First-principles data

r2SCAN+rVV10 run on C₁₀H₁₀Cd₂N₄O₁₀ (P2₁/c, monoclinic) finished: bulk elastic modulus = 30 GPa
r2SCAN run on Zr₃N₂ (R3̄m, rhombohedral) finished: bulk elastic modulus = 196 GPa
r2SCAN run on Fe₃Al (P4/mmm, tetragonal) finished: bulk elastic modulus = 151 GPa [lab value: Fe3Al (Fm-3m): bulk modulus 147 GPa (sound velocities)]
r2SCAN run on MnFe₃ (I4/mmm, tetragonal) finished: bulk elastic modulus = 147 GPa
r2SCAN run on AgMgAlF₆ (P3̄1c, trigonal) finished: bulk elastic modulus = 60 GPa
r2SCAN run on Rh₃Pt₇ (C2/m, monoclinic) finished: bulk elastic modulus = 243 GPa
r2SCAN run on wurtzite BeO finished: bulk elastic modulus = 225 GPa [lab value: bulk modulus 224 GPa (room temperature or extrapolated to static limit)]
r2SCAN run on U2N3 (P-3m1) finished: bulk elastic modulus = 201 GPa